Task: estimate the AM05 result for ScMn2Sb2 (P-3m1) (+2.4% biaxial strain in the (0001) plane, other dimensions held).
Answer: density of states within about 0.2 eV of the Fermi energy 0.809 states/eV per atom and highest spin magnetic moment among all atomic sites 3.523 μB

Task: estimate the DFT-r2SCAN result for β-LiAl (Fd-3m) (at 7.5 GPa).
Answer: density of states within about 0.2 eV of the Fermi energy 0.120 states/eV per atom and m.p. 1354 K
Experiment gives LiAl (Fd-3m) at ambient pressure a melting point of 973 K.